Computed values

compound & symmetry & case & theory & remark & result & measured \\
\hline
a free-standing (100) film of 8 cation layers cut from tetragonal (P42/nmc) HfO2 & - & indexed on a 3.6 × 3.6 × 5.2 Å cell, with 3 HF taken up on each face per 37 Å² cell & r²SCAN+rVV10 & not checked against measurements & ΔE_bulk of the parent phase relative to the m-phase (P21/c) 127.8 meV per cation & - \\
amorphous In-Ga-Zn oxide (In:Ga:Zn = 3:1:2) & - & In atom (bonded to 5 O; 3.91 Å from the defect) at an O vacancy holding one H (charge +1; as H on metal; the missing O was bonded to 4 In; nearest metals In at 2.1 Å, In at 2.3 Å, In at 2.3 Å, In at 2.5 Å and Ga at 3.5 Å) & r2SCAN & such values missed their lab check, which had only other elements; a learned potential made the glass & C_Q(¹¹⁵In) -178 MHz; EFG tensor asymmetry 0.69 & - \\
La-for-Hf substitution at a (011)-plane 90° domain wall with head-to-tail polarization in the Pca2_1 phase of Hf0.5Zr0.5O2 & - & a twin that exchanges b and c, by the operation (a,c,b), cations ordered in planes that alternate along a, charge -1, defect at (0, 0, 0) of the non-polar parent's cell, one defect per 75 Å² of wall & r²SCAN+rVV10 & not checked against measurements; the periodic cell distorts the wall's potential step; the wall slides freely from some places; uncorrected for its images' field, which can attract the wall & defect-to-DW binding energy (positive means attraction) 0.180 eV & - \\
InGaZnO4 in a low-density amorphous state at 5.53 g/cm³ & - & In atom (neighbours O at 2.08, 2.13 and 2.26 Å; H at 1.69 Å; nearest metal Ga at 3.37 Å; 1.69 Å from the defect) at an O vacancy holding one H (charge -1; as H on metal; the missing O was bonded to 2 In and 1 Zn; nearest metals Zn at 1.7 Å, In at 1.7 Å, In at 2.3 Å, Zn at 3.2 Å and In at 3.3 Å) & r2SCAN & not checked against measurements; a learned potential made the glass; metals trap two of the electrons, and in HSE06 such forms are almost never as stable as charge +1; without the cell's charged background, about 0.2 eV higher per unit of positive charge; with the core hole its sign may differ & ΔEB(In 1s, initial state) with respect to the pristine-film In average 0.27 eV; change in the atom's initial-state In 1s binding energy on introducing the defect -0.43 eV & - \\
β-trisilicon tetranitride & - & Sb on the Si site, charge +1, atom: N with 2 Si at 1.73 to 1.74 Å and 1 Sb at 1.93 Å, 1.9 Å from the defect & PBEsol ΔSCF on r²SCAN geometries & such values missed their lab check & nitrogen 1s core-electron binding energy minus its value at the same site in the defect-free lattice 0.88 eV; N 1s BE shift referenced to the mean over N sites in the pristine host 0.97 eV & - \\
elemental silicon-I & - & substitutional N atom, charge -1, C3v symmetry, atom: the defect's N, with 3 Si as neighbours & r2SCAN & - & largest eigenvalue of the on-site force-constant matrix (all other atoms held fixed) 19.8 eV/Å²; middle eigenvalue of the on-site force-constant matrix with all other atoms held fixed 19.2 eV/Å²; self-force constant along the softest principal axis with the rest of the lattice frozen 4.13 eV/Å² & - \\
gas-phase dissociative ionization e⁻ + GeMeBr3 → GeMeBr2 + Br⁺ + 2 e⁻ & - & - & B2GP-PLYP-D3(BJ)//ωB97X-D3(BJ) & not checked against measurements & Eth (thermochemical, 0 K) 15.03 eV & - \\
a-Al2O3 functionalized with OH at 7.2 groups/nm² & - & surface Al atom (bonded to 5 O, and to N of the adsorbate; 1.9 Å below the adsorbate-free surface's top heavy atom) beside intact adsorbed imidazole, coverage 0.90 per nm² & r²SCAN+rVV10 & one small patch, and a learned potential made the glass; the surface is metastable, as it has a lower form & minimum Al–O bond length 1.83 Å; distance from Al to its farthest bonded O neighbor 2.16 Å; Al–N bond length to the adsorbate 2.00 Å & - \\
aqueous-phase Si-C bond scission by acidic hydrolysis (H3O⁺) in the Si(CH2SiH3)(OH)2-CH2SiH3 cluster model of SiC or SiCO & - & 3 further explicit waters, etchant at 1 mol/L, direct path with no adduct & DLPNO-CCSD(T)/CBS//B3LYP-D4 plus ωB97M-V/SMD solvation & this method missed its lab check; the change with temperature is unreliable; a lower path may exist; probably too high, as the hydronium must stay beside the bond & log10 of the reaction rate per bond in 1/s from the Eyring equation at 80 °C with 1 M etchant -13.2; log10 of the reaction rate per bond in 1/s from the Eyring equation at 160 °C with 1 M etchant -10.2 & - \\
CCHCCHCC(ads) → CCHCC(ads) + CHC(ads) on Ru(10-15) & - & - & r²SCAN+rVV10//rev-vdW-DF2 & not checked against measurements & surface reaction energy ΔE, each adsorbate in its own cell -0.60 eV & - \\
step in which adsorbed CH3C(O)2CHC(CH3)O and adsorbed O react to give adsorbed CH3C(O)2CHC(CH2)O and adsorbed OH on Mo(110) & - & - & rev-vdW-DF2 & the barrier may be too low, as DFT didn't follow the whole path & transition-state C–H bond length for the bond being broken 1.51 Å; d(H–O) at the transition state for the incipient bond 1.15 Å; rigid-slab imaginary frequency at the first-order saddle point, given as a positive number 1065 1/cm; net charge on the adsorbate at the saddle point (Bader partitioning) -2.87 e; ZPVE correction to the forward barrier height -0.10 eV & - \\
bare (0001)-oriented cobalt surface & - & surface Co atom (bonded to 9 Co, and to Cl of the adsorbate; 0.1 Å above the adsorbate-free surface's top heavy atom; one of 6 alike) beside reacted Cl2 (split into 2 × Cl (on Co)), coverage 1.19 per nm² & PBEsol ΔSCF on r²SCAN+rVV10 geometries & its calibration, in a metal, may not carry over; other products may be lower; about the mean of a spin-split line & binding energy Eb of the cobalt 2p3/2 level with respect to the Fermi energy after calibration to one experimental line 778.14 eV & - \\
Mn segregated at the Σ5 (210)[001] symmetric tilt grain boundary in fcc Rh & - & substituting for Rh 1.1 Å from the boundary plane, one solute atom per 0.81 nm² & r2SCAN & this method missed its lab check & impurity segregation energy with respect to the substitutional position in bulk Rh (negative = attractive) -0.07 eV & - \\
Cu adatom on a freestanding 2H-WS2 monolayer & - & - & r²SCAN+rVV10 & not checked against measurements & formation energy of the neutral defect relative to bulk fcc Cu 2.68 eV & - \\
the reaction HCN* → CN* + H* on Ni/Si-terminated NiSi(111) & - & - & optB88-vdW//rev-vdW-DF2 & not checked against measurements & surface reaction energy ΔE, each adsorbate in its own cell 0.44 eV & - \\
α-cristobalite SiO2(101) with 4.9 single silanols per nm², then modified (added HCl: 0.6 per nm²) & - & recoil ejection of Cl from the surface, kick along the outward normal to the Cl atom, which has 1 Cl-Si bond to the surface and lies 1.59 Å below the highest atom, 1.63 nm² cell at 0 K, one trajectory after a recoil of 6.793 eV & r²SCAN molecular dynamics & - & local magnetic moment in the atomic spheres of the Cl at 8.79 fs 0.00 μB; local magnetic moment in the atomic spheres of the Cl at 19.29 fs 0.00 μB; local magnetic moment in the atomic spheres of the Cl at 31.29 fs 0.00 μB; local magnetic moment in the atomic spheres of the Cl at 44.79 fs 0.32 μB; local magnetic moment in the atomic spheres of the Cl at 61.29 fs 0.30 μB; local magnetic moment in the atomic spheres of the Cl at 80.79 fs 0.34 μB & - \\
dissociation of adsorbed Ti(NH3)Br into adsorbed Ti(NH2)Br and H on the N/Ti-terminated TiN(100) surface & - & - & r²SCAN+rVV10//rev-vdW-DF2 & the same calculation in rev-vdW-DF2 missed its lab check & activation energy (Ea) relative to the adsorbed reactant state 0.49 eV & - \\
the gas-phase reaction Ca(OMe)2 → CaH(OMe) + HCHO & - & - & r²SCAN-D4//PBE0-D3(BJ) & not checked against measurements & 298 K reaction enthalpy 258.9 kJ mol⁻¹ & - \\
pair of neutral F and Hf atoms in vacuum & - & lowest electronic state found, relative to the separate atoms & scalar-relativistic Hartree-Fock & not checked against measurements & interaction potential at an internuclear distance of 0.2 Å 10144.7 eV; interaction potential at an internuclear distance of 0.25 Å 6203.6 eV; interaction potential at an internuclear distance of 0.3 Å 4016.9 eV; interaction potential at an internuclear distance of 0.35 Å 2670.0 eV; interaction potential at an internuclear distance of 0.4 Å 1831.3 eV; interaction potential at an internuclear distance of 0.45 Å 1297.1 eV & - \\
gas-phase dissociative electron attachment e⁻ + Zn(CH2tBu)Cl → ZnCl⁻ + CH2tBu & - & - & B2GP-PLYP-D3(BJ)//ωB97X-D3(BJ) & not checked against measurements & Eth (thermochemical, 0 K) 0.97 eV & - \\
hexagonal gallium(III) nitride & - & Zn on the Ga site, charge 0, spin 1/2, about Cs symmetry, nucleus: Ga with 4 N at 1.93 to 1.96 Å, 5.0 Å from the atom with the most spin, mean of 2 alike & r²SCAN on HSE06 geometries & the isotropic part lacks core polarization; in a test radical the isotropic part was over 25% off the all-electron value & isotropic hyperfine parameter a(⁶⁹Ga) -24.0 MHz; axial hyperfine coupling constant b of ⁶⁹Ga (with A∥ = a + 2b) 2.90 MHz & - \\
tetragonal barium titanium oxide & P4mm & Mo in an interstitial position & HSE06 & the perfect host is probably unstable at 0 K; a lower state may be missing; less sure for a partly filled d or f shell; an unsure finite-size correction; the host's gap is unsure; this method missed its lab check & transition level (6+/5+) above Ev 1.41 eV; transition level (6+/5+) below Ec 1.95 eV & - \\
zinc-blende gallium(III) phosphide & - & vacancy on the P sublattice, charge 0, spin 1/2, about Cs symmetry, nucleus: Ga with 3 P at 2.35 to 2.41 Å, with the most spin, mean of 2 alike & r²SCAN on HSE06 geometries & this charge is never the stable one; the isotropic part lacks core polarization; in a test radical the isotropic part was over 25% off the all-electron value & isotropic hyperfine parameter a(⁶⁹Ga) 621 MHz; axial hyperfine coupling constant b of ⁶⁹Ga (with A∥ = a + 2b) 32.9 MHz & - \\
the reaction CH3C(CH3)NC(CH3)NC(CH2)CH2* → CH3C(CH2)NC(CH3)NC(CH2)CH2* + H* on Cu(111) & - & - & harmonic transition-state theory on optB88-vdW//rev-vdW-DF2 & the same calculation in rev-vdW-DF2 missed its lab check on barriers & log10 of the rate constant of the forward reaction in s⁻¹ at 200 °C 5.9; log10 of the rate constant of the forward reaction in s⁻¹ at 300 °C 7.0; log10 of the rate constant of the forward reaction in s⁻¹ at 400 °C 7.8; common logarithm of the rate constant of the back reaction in s⁻¹ per site, at 300 °C and unit coverages 8.4 & - \\
H3PO4-facilitated splitting of the Si–N linkage of SiF3-NHSiH3 (a molecular model of silicon nitride) by water in aqueous media & - & 3 further explicit waters, etchant at 1 mol/L, associative path & r²SCAN-D4/SMD//B3LYP-D4 & this method missed its lab check; ωB97M-V's Si-N barriers are far below those from measured etch rates & Δ‡G at 25 °C (greatest increase from the reactants or any preceding local minimum) 40.6 kJ mol⁻¹; log10 of the reaction rate per bond in 1/s from the Eyring equation at 25 °C with 1 M etchant 5.7 & - \\
the reaction Al(C2H5)2Cl* → Al(C2H5)Cl* + C2H5* on Al/Sc-terminated Al3Sc(111) & - & - & r²SCAN+rVV10//rev-vdW-DF2 & this method puts whole depositions too far uphill & surface reaction energy ΔE, each adsorbate in its own cell -0.21 eV & - \\
H transfer to the surface (Si3H8* → SiH3SiH2SiH2* + H*) on the Si-terminated (112) slab of tetragonal MoSi2 with a preadsorbed O layer of 12.1 atoms nm⁻² & - & 1.24 nm² cell & r²SCAN+rVV10//rev-vdW-DF2 & the same calculation in rev-vdW-DF2 missed its lab check on clean surfaces' barriers; the surface itself rearranges; the layer has a lower arrangement that the search missed; may include a further rebuilding of the surface; the saddle is mainly another motion than the bond's breaking & activation energy (Ea) relative to the adsorbed reactant state 0.65 eV; reverse reaction barrier with respect to separately adsorbed products 1.07 eV & - \\
ferroelectric LN & - & Mo on the Li site & DD-RSH-CAM & less sure for a partly filled d or f shell & triple donor level (3+/2+) above Ev 3.75 eV; triple donor level (3+/2+) below Ec 2.55 eV & - \\
amorphous In-Ga-Zn oxide (In:Ga:Zn = 2:1:3) & - & O atom (bonded to 3 In and 1 Ga at 1.85 to 2.39 Å), defect-free, quenched sample 1 & LAK on r²SCAN geometries & such values missed their lab check; a learned potential made the glass & ¹⁷O quadrupole coupling constant (C_Q) -3.05 MHz & - \\
Ni3B & Pnma & - & rev-vdW-DF2 & - & average volume per atom 9.3 Å³ per atom & volume 9.48 Å³/atom (293 K, diffraction) \\
gas-phase reaction HfCp(OtBu)3 → HfCp(OtBu)2 + OtBu & - & - & a collision-limit estimate on ωB97M(2)//PBE0-D3(BJ) & not checked against measurements & log10(k∞,max/s⁻¹) at 200 °C -32.8; log10(k∞,max/s⁻¹) at 300 °C -23.5; log10(k∞,max/s⁻¹) at 400 °C -17.0 & - \\
zinc-blende carborundum & - & Sb on the C site, with the pure elements as reservoirs & r²SCAN with HSE06 band edges & not converged with the cell's size; not checked against measurements & formation energy with the Fermi level at midgap 6.51 eV; stable charge state q at midgap EF 1 e & - \\